First-principles data

Experimentally, FLi (Fm-3m) at ambient pressure has a volume of 8.17 Å³/atom (diffraction). GGA-PBEsol gives FLi (#216) (at 6 GPa) a volume of 9.1 Å³/atom.

MACE-MPA-0 (machine-learned potential) gives Fe3LaO6 (#156) (remark: not the ground state; doubtful: it relaxed to a cell whose proportions differ from the given one's by over 8%) a volume of 13.0 Å³/atom.

GGA-PBEsol gives PdTi2Zn (#123) (under biaxial strain of -2% in the (001) plane) a volume of 15.0 Å³/atom.

PET-OMAD-S (machine-learned potential) predicts that BIn2P3 (#156) has a volume of 20.5 Å³/atom.

GGA-PBEsol predicts that GePbSn2 (#156) has a volume of 32.9 Å³/atom.

PET-OMAD-S (machine-learned potential) predicts that Ge3O8Si (#5) (-1% axial strain in the [010] direction) has a volume of 14.6 Å³/atom.

MACE-MPA-0 (machine-learned potential) gives AlO6Si2 (#21) (under biaxial strain of -2% in the (001) plane) a volume of 15.1 Å³/atom.

GGA-PBE gives BaCoSnTe4 (#82) a volume of 36.1 Å³/atom.

When ReSTe (F-43m) is measured, the volume is 21.19 Å³/atom (diffraction). PBE+D3(BJ) predicts that ReSTe (#160) has a volume of 19.8 Å³/atom.

GGA-PBE gives NiPd (#12) a volume of 13.2 Å³/atom.

GGA-PBE predicts that AuCuSn2 (#164) has a volume of 21.7 Å³/atom.

Experiment gives AuMgSn (F-43m) a volume of 21.95 Å³/atom (diffraction). MS2 gives half-Heusler AuMgSn a volume of 22.0 Å³/atom.